Computed values

Task: estimate the r²SCAN+rVV10 result for MnCo2Ni9 (P4/mmm) (at 4 GPa) (remark: doubtful).
Answer: electronic DOS in a window of about ±0.4 eV centered on the Fermi energy 1.003 states/eV per atom

Task: estimate the PET-OMAD-S (machine-learned potential) result for PbCdSeTe (#156).
Answer: lowest zone-center optical phonon frequency (negative if imaginary) 11.57 1/cm

Q: What does LDA give for ZnSnGePAs (P1) (+2% biaxial strain in the (001) plane, other dimensions held)?
A: The strain energy is 8.104 meV/atom and the average in-plane stress (σ$_{xx}$ + σ$_{yy}$)/2 (tensile > 0) is 2.946 GPa.

Task: estimate the optB88-vdW result for Ga$_{2}$Al$_{2}$N$_{3}$P (#8) (uniaxial strain ε = -1% along [001]).
Answer: electronic DOS in a window of about ±0.2 eV centered on the Fermi energy 0.024 states/eV per atom

Task: estimate the rVV10 result for C16H6N4O4 (P21) (at 3 GPa).
Answer: average volume per atom 9.4 Å3/atom
When C16H6N4O4 (P21) at ambient pressure is measured, the volume is 10.83 Å³/atom (100 K, diffraction).

Q: What does r2SCAN give for CdMnSe2 (R3m) (remark: not the ground state)?
A: The formation energy from the elements is -0.83 eV atom⁻¹.

Q: What does PBEsol+D3 give for Mg6SSeTe4 (P3m1, #156) (shear strain of +2.25% between the [0001] and [11-20] directions)?
A: The conduction-band effective mass is 0.23 m0.

Task: estimate the HSE06 result for BaSbTe$_{2}$F (#123).
Answer: electronic DOS in a window of about ±0.2 eV centered on the Fermi energy 0.045 states/eV per atom

Q: What does SevenNet-l3i5 (machine-learned potential) give for Al$_{4}$CN$_{2}$Se (#121)?
A: The lowest zone-center optical phonon frequency (negative if imaginary) is 156.9 1/cm.

Q: What does rev-vdW-DF2 give for CdI2-type SiS$_{2}$?
A: The conduction-band effective mass is 0.37 m0.

Q: What does HSE06 give for Ir7RhNi2 (P3m1)?
A: The calculated band gap is 0.00 eV.

Q: What does r2SCAN give for MnIr$_{2}$Al$_{3}$ (#123) (-2.4% (110) biaxial strain) (remark: doubtful)?
A: The average volume per atom is 13.1 Å3/atom.

Q: What does PBEsol give for Zr$_{2}$NiPt (#26)?
A: The average volume per atom is 17.5 Å3/atom.

Q: What does optPBE-vdW give for PbZnTe$_{2}$ (#122)?
A: The harmonic mean of the directional hole effective masses is 0.662 m0.

Task: estimate the PBEsol result for Ru$_{3}$CoPt$_{2}$Ni$_{2}$ (#47).
Answer: density ρ 14.20 g/cm^3, mean nearest-neighbor separation 2.588 Å, unit-cell edge length a 3.721 Å, lattice constant b 3.757 Å, unit-cell parameter c 7.274 Å and average Ru-site bond length (12 nearest neighbors) 2.626 Å

Task: estimate the r2SCAN result for Zr2MnRh (P4/mmm) (P4/mmm order with 67% unlike pairs).
Answer: average volume per atom 16.9 Å3/atom